Calculated properties

monoclinic ordered In0.5Al0.5As0.5Sb0.5 (Pm, #6) / GGA-PBE / Hill shear modulus 25.84 GPa / VRH-averaged elastic modulus E 65.78 GPa / Poisson's ratio (Hill) 0.273 / calculated Vickers hardness (empirical relation) 3.902 GPa / longitudinal wave velocity of the polycrystalline aggregate 4.182 km s⁻¹ / transverse sound velocity v_t of the polycrystalline aggregate 2.338 km s⁻¹
Mg2Cd2HgTe5 (R3m) / GGA-PBEsol / Hill shear modulus 12.96 GPa / VRH-averaged elastic modulus E 35.04 GPa / C11 61.31 GPa / C12 31.24 GPa
trigonal Ti3CN2 (P-3m1, #164) / PET-MAD-S 1.6 (machine-learned potential) / Hill shear modulus 165.9 GPa / VRH-averaged elastic modulus E 408.2 GPa / C11 466.3 GPa / C12 139.7 GPa / C13 155.3 GPa / C33 433.4 GPa
rhombohedral K4PtNi (R-3m, #166) / PET-OMat-S (machine-learned potential) / Hill shear modulus 4.31 GPa / VRH-averaged elastic modulus E 11.47 GPa / C11 16.82 GPa / C12 8.78 GPa / C13 8.91 GPa / C33 15.69 GPa
zinc-blende Si0.5Ge0.5 / GFN1-xTB (tight binding) / Hill shear modulus 38.97 GPa / VRH-averaged elastic modulus E 99.91 GPa / ΔE_mix vs. Fd-3m Si and Fd-3m Ge -50.24 meV per atom / Poisson's ratio (Hill) 0.282 / longitudinal wave velocity of the polycrystalline aggregate 5.958 km s⁻¹ / transverse sound velocity v_t of the polycrystalline aggregate 3.284 km s⁻¹
monoclinic In6PNAs2Sb2 (Cm, #8) / PET-MAD-S 1.6 (machine-learned potential) / Hill shear modulus 24.30 GPa / VRH-averaged elastic modulus E 63.82 GPa / highest Γ-point phonon frequency of the simulation cell 465.6 cm⁻¹ / energy of mixing ΔE_mix (reference states: In3PAsSb and In3NAsSb, both in space group Cm) 3.377 meV per atom / Poisson's ratio (Hill) 0.313 / calculated Vickers hardness (empirical relation) 3.669 GPa
monoclinic ordered In0.8Ga0.2Sb0.6As0.4 (Cm, #8) / SevenNet-0 (machine-learned potential) / Hill shear modulus 13.77 GPa / VRH-averaged elastic modulus E 37.03 GPa / highest Γ-point phonon frequency of the simulation cell 191.9 cm⁻¹ / energy of mixing ΔE_mix (reference states: In4GaAs5 and In4GaSb5, both in space group Imm2) 9.183 meV per atom / Poisson's ratio (Hill) 0.345 / calculated Vickers hardness (empirical relation) 2.079 GPa
In3Ga2As3Sb2 (R3m) / GGA-PBE / Hill shear modulus 24.61 GPa / VRH-averaged elastic modulus E 62.61 GPa / C11 81.06 GPa / C12 29.68 GPa / C13 24.19 GPa / C33 93.72 GPa
orthorhombic TiCo3Al2 (Pmma, #51) / MACE-MPA-0 (machine-learned potential) / Hill shear modulus 91.49 GPa / VRH-averaged elastic modulus E 235.5 GPa
trigonal Cs4TlIn3I8 (P-3m1, #164) / PET-OMAD-S (machine-learned potential) / Hill shear modulus 4.27 GPa / VRH-averaged elastic modulus E 11.49 GPa / C11 14.54 GPa / C12 10.55 GPa / C13 11.08 GPa / C33 19.71 GPa
perovskite BaSnO3 / r²SCAN / Hill shear modulus 102.6 GPa / VRH-averaged elastic modulus E 253.2 GPa / C11 293.8 GPa / C12 90.59 GPa / C44 103.3 GPa / Poisson's ratio (Hill) 0.234; vs measured: shear modulus = 99.9 GPa (cubic, ceramic), Young's modulus = 244 GPa (powder, ultrasonic pulse-echo), Poisson's ratio = 0.221 (polycrystal, 95% dense, ultrasonic pulse-echo)
Y3NbO7 (Cmcm) / SevenNet-0+D3(BJ) (machine-learned potential) / Hill shear modulus 74.83 GPa / VRH-averaged elastic modulus E 190.5 GPa / highest Γ-point phonon frequency of the simulation cell 851.8 cm⁻¹; vs measured: Y3NbO7 (Fm-3m): Young's modulus = 236 GPa
monoclinic ordered K2Se2.5S0.5 (Cm, #8) / PET-MAD-S 1.6 (machine-learned potential) / Hill shear modulus 9.12 GPa / VRH-averaged elastic modulus E 23.12 GPa / highest Γ-point phonon frequency of the simulation cell 340.0 cm⁻¹ / energy of mixing ΔE_mix (reference states: K2S3 and K2Se3, both in space group Cmc21) 15.08 meV per atom / Poisson's ratio (Hill) 0.267 / longitudinal wave velocity of the polycrystalline aggregate 3.022 km s⁻¹
rhombohedral AlGaS3 (R3c, #161) / PET-OMat-S (machine-learned potential) / Hill shear modulus 37.68 GPa / VRH-averaged elastic modulus E 99.10 GPa / C11 153.7 GPa / C12 69.43 GPa / C13 51.06 GPa / C33 154.1 GPa
monoclinic CoNiGeSi (P21, #4) / PET-OMat-S (machine-learned potential) / Hill shear modulus 67.26 GPa / VRH-averaged elastic modulus E 178.6 GPa
trigonal Mg3SnSi2N6 (P31m, #157) / PET-OMat-S+D3(BJ) (machine-learned potential) / Hill shear modulus 74.48 GPa / VRH-averaged elastic modulus E 191.0 GPa / highest Γ-point phonon frequency of the simulation cell 1000 cm⁻¹ / energy of mixing ΔE_mix (reference states: MgSnN2 and MgSiN2, both in space group P3m1) -42.02 meV per atom / Poisson's ratio (Hill) 0.282 / longitudinal wave velocity of the polycrystalline aggregate 7.905 km s⁻¹
Zr2GaSb (Amm2) / PET-OMAD-S (machine-learned potential) / Hill shear modulus 44.72 GPa / VRH-averaged elastic modulus E 117.5 GPa / Poisson's ratio (Hill) 0.314 / longitudinal wave velocity of the polycrystalline aggregate 4.665 km s⁻¹ / transverse sound velocity v_t of the polycrystalline aggregate 2.429 km s⁻¹ / Debye temperature from elastic constants 295.8 K
Zn2SO (P-4m2) / SevenNet-0 (machine-learned potential) / Hill shear modulus 30.85 GPa / VRH-averaged elastic modulus E 82.39 GPa / energy of mixing ΔE_mix (reference states: ZnO and ZnS, both in space group F-43m) 98.78 meV per atom / Poisson's ratio (Hill) 0.335 / longitudinal wave velocity of the polycrystalline aggregate 5.167 km s⁻¹ / transverse sound velocity v_t of the polycrystalline aggregate 2.572 km s⁻¹
monoclinic ordered Ga0.8Al0.2As0.2P0.6Sb0.2 (Cm, #8) / SevenNet-l3i5 (machine-learned potential) / Hill shear modulus 34.43 GPa / VRH-averaged elastic modulus E 87.80 GPa / highest Γ-point phonon frequency of the simulation cell 403.9 cm⁻¹ / energy of mixing ΔE_mix (reference states: Ga4AlAs4Sb and Ga4AlP4Sb, both in space group Cm) -5.574 meV per atom / Poisson's ratio (Hill) 0.275 / calculated Vickers hardness (empirical relation) 5.199 GPa
Sn3Si (P-4m2) / PET-OMAD-S (machine-learned potential) / Hill shear modulus 20.45 GPa / VRH-averaged elastic modulus E 53.62 GPa / ΔE_mix vs. Fd-3m Si and Fd-3m Sn 96.58 meV per atom
monoclinic Ru3RhCo2Al6 (P2/m, #10) / MACE-MPA-0 (machine-learned potential) / Hill shear modulus 119.1 GPa / VRH-averaged elastic modulus E 295.0 GPa / Poisson's ratio (Hill) 0.239 / longitudinal wave velocity of the polycrystalline aggregate 6.893 km s⁻¹ / transverse sound velocity v_t of the polycrystalline aggregate 4.038 km s⁻¹ / Debye temperature from elastic constants 566.9 K
monoclinic ordered In0.5Ga0.25Al0.25P (Cm, #8) / GFN1-xTB (tight binding) / Hill shear modulus 31.96 GPa / VRH-averaged elastic modulus E 83.44 GPa / Poisson's ratio (Hill) 0.305 / calculated Vickers hardness (empirical relation) 4.826 GPa / longitudinal wave velocity of the polycrystalline aggregate 5.389 km s⁻¹ / transverse sound velocity v_t of the polycrystalline aggregate 2.853 km s⁻¹
ZrTiN (Pmn21) / PET-OMat-S (machine-learned potential) / Hill shear modulus 106.5 GPa / VRH-averaged elastic modulus E 266.4 GPa / Poisson's ratio (Hill) 0.251 / longitudinal wave velocity of the polycrystalline aggregate 7.359 km s⁻¹ / transverse sound velocity v_t of the polycrystalline aggregate 4.246 km s⁻¹ / Debye temperature from elastic constants 577.6 K
trigonal MnFe2 (P-3m1, #164) / MACE-MPA-0 (machine-learned potential) / Hill shear modulus 83.42 GPa / VRH-averaged elastic modulus E 201.5 GPa / C11 263.5 GPa / C12 48.61 GPa / C13 25.53 GPa / C33 308.3 GPa
In2AlGaAs3Sb (Pm) / LDA / Hill shear modulus 30.81 GPa / VRH-averaged elastic modulus E 79.19 GPa / highest Γ-point phonon frequency of the simulation cell 340.2 cm⁻¹ / energy of mixing ΔE_mix (reference states: In2Ga2As3Sb and In2Al2As3Sb, both in space group Amm2) 0.331 meV per atom / Poisson's ratio (Hill) 0.285 / calculated Vickers hardness (empirical relation) 4.652 GPa
orthorhombic ordered Hf0.5Ti0.5Si2 (F222, #22) / MACE-MPA-0 (machine-learned potential) / Hill shear modulus 94.68 GPa / VRH-averaged elastic modulus E 235.7 GPa
orthorhombic LiAl5O8 (Pmna, #53) / rigid-ion Morse (force field) / Hill shear modulus 112.6 GPa / VRH-averaged elastic modulus E 292.3 GPa
hexagonal TaMoC2 (P-6m2, #187) / PET-MAD-S 1.6 (machine-learned potential) / Hill shear modulus 161.9 GPa / VRH-averaged elastic modulus E 400.1 GPa / C11 490.5 GPa / C12 127.2 GPa / C13 112.3 GPa / C33 588.6 GPa
Zn4Hg4S4Te3Se (P3m1) / Stillinger-Weber (force field) / Hill shear modulus 25.71 GPa / VRH-averaged elastic modulus E 68.47 GPa / C11 106.9 GPa / C12 53.55 GPa / C13 45.97 GPa / C33 105.1 GPa
trigonal Si3GeSn2 (P3m1, #156) / SevenNet-0 (machine-learned potential) / Hill shear modulus 7.75 GPa / VRH-averaged elastic modulus E 22.15 GPa / C11 71.88 GPa / C12 42.04 GPa / C13 39.26 GPa / C33 85.57 GPa
monoclinic ordered MgSn0.5Si0.5N2 (Pc, #7) / PET-OMat-S+D3(BJ) (machine-learned potential) / Hill shear modulus 68.12 GPa / VRH-averaged elastic modulus E 176.2 GPa / Poisson's ratio (Hill) 0.293 / longitudinal wave velocity of the polycrystalline aggregate 7.376 km s⁻¹ / transverse sound velocity v_t of the polycrystalline aggregate 3.990 km s⁻¹ / Debye temperature from elastic constants 575.9 K
3C-GaP / MACE-MPA-0 (machine-learned potential) / Hill shear modulus 41.22 GPa / VRH-averaged elastic modulus E 105.6 GPa / C11 120.6 GPa / C12 59.99 GPa / C44 50.64 GPa / Poisson's ratio (Hill) 0.281; vs measured: shear modulus = 55.3 GPa (isotropic average of measured elastic constants), Young's modulus = 142 GPa, C11 = 140 GPa, C12 = 62 GPa (cubic), C44 = 71.43 GPa, Poisson's ratio = 0.305 (298 K)